DFT results

We ran DFT (PBEsol) on CeSn3 [Pm-3m] and found that its density of states within about 0.2 eV of the Fermi level is 1.334 states/eV per atom, its shear modulus (Hill average) is 39.41 GPa, its Young's modulus (Hill average) is 100.0 GPa, its elastic constant C11 is 109.5 GPa, its elastic constant C12 is 53.35 GPa and its elastic constant C44 is 49.46 GPa. Experiment gives it a Young's modulus of 69 GPa (nanoindentation) and a C11 of 81 GPa.
When AgAu2N (silver gold nitride) [P4/mmm] (+1% biaxial strain in the (001) plane) is calculated with DFT (PBE), the mean in-plane stress, positive in tension is 2.204 GPa.